GGA-PBEsol run on Nb3VO8 (space group C2/m) finished: net spin moment = 0.2 μB/atom
GGA-PBEsol run on Sc5InN6 (space group P2/m), (001) in-plane biaxial strain of +2.4% finished: cell volume per atom = 12 Å³/atom
PBE+D3(BJ) run on SiSSe (space group P3m1), in the GeSSe lattice finished: incompressibility = 29 GPa
GW (G0W0 from PBE) run on rutile-type silica finished: computed Eg (direct) = 8.366 eV [experiment: optical gap 8.75 eV (single crystal, 290 K, optical absorption threshold)]